| Formula | Space group | Method | Volume per atom [Å^3/atom] | expt. |
|---|---|---|---|---|
| tetragonal CoPTa₄ | I422, tetragonal | r²SCAN | 15.3 | - |
| Sr2ZnTeS5 | Cmc21 | r²SCAN | 23.9 | - |
| tetragonal Ge₂Mn₃Ni₇ | I4/mmm, tetragonal | r²SCAN | 11.8 | - |
| SrCa2Mg9 | R-3m | r²SCAN | 28.0 | - |
| cubic CaMg₃ | Fm3̄m, cubic | r²SCAN | 26.0 | - |
| Rb | I4/mmm | r²SCAN | 94.8 | Rb (Im-3m): volume = 87.10 Å³/atom (5 K, diffraction) |
| orthorhombic Rb₂SnTe₂ | Cmc2₁, orthorhombic | r2SCAN+rVV10 | 41.5 | - |
| hexagonal Ge₂K₃Nb₃O₁₃ | P6̄2m, hexagonal | r²SCAN | 13.8 | volume = 14.14 Å³/atom (diffraction) |
| monoclinic Bi₂Cs₅Hg | C2/c, monoclinic | r2SCAN+rVV10 | 52.4 | - |
| trigonal CaO₆RuTi | P3̄, trigonal | r²SCAN | 12.5 | - |
| Rb3Cr2SnBr9 | P-3m1 | r2SCAN+U+rVV10 | 31.6 | - |
| ZnIrSbO6 | P42nm | r²SCAN | 11.0 | - |
| orthorhombic Ba₃Mg₈Zn₃ | Immm, orthorhombic | r²SCAN | 29.1 | - |
| orthorhombic MgSc₂ | Cmcm, orthorhombic | r²SCAN | 24.0 | - |
| monoclinic HfO₆RaSrZr | P2₁/m, monoclinic | r²SCAN | 14.6 | - |
| cubic CaPd₇ | Fm3̄m, cubic | r²SCAN | 15.8 | - |
| Er6MnTe2 | P-62m | r2SCAN+rVV10 | 26.0 | - |
| orthorhombic Hf₄NbRh₃ | Pmmm, orthorhombic | r²SCAN | 17.7 | - |
| monoclinic Ag₃Sr₃Zn | C2/m, monoclinic | r²SCAN | 28.8 | - |
| (CH3NH3)2NaRuCl6 | C2/m | r2SCAN+rVV10 | 12.5 | - |
| Nb5Mn3 | P4/mmm | r²SCAN | 15.2 | - |
| cubic C₆Mn₂₂Ni | Fm3̄m, cubic | r²SCAN | 10.5 | - |
| cubic CoFeNb₆ | Pm3̄, cubic | r²SCAN | 16.5 | - |
| monoclinic Ba₃FeO₆Sb₂ | C2/m, monoclinic | r2SCAN+U | 17.4 | - |
| tetragonal CrNa₂O₄Rb | I4̄2m, tetragonal | r2SCAN+U | 15.5 | - |
| rhombohedral Al₂Co₁₅Y₂ | R3̄m, rhombohedral | r²SCAN | 12.9 | - |
| monoclinic LiMnNaO₃ | C2/m, monoclinic | r2SCAN+U | 9.3 | - |
| cubic AgMgZn₄ | F4̄3m, cubic | r²SCAN | 15.4 | - |
| Ca6BiO8 | Fm-3m | r²SCAN | 14.9 | - |
| orthorhombic CoEr₅Sb₂ | Pnma, orthorhombic | r2SCAN+rVV10 | 25.0 | - |
| trigonal C₂Ti₃Zr | P3̄m1, trigonal | r²SCAN | 14.4 | - |
| MgTi2Co3 | P4/mmm | r²SCAN | 13.5 | - |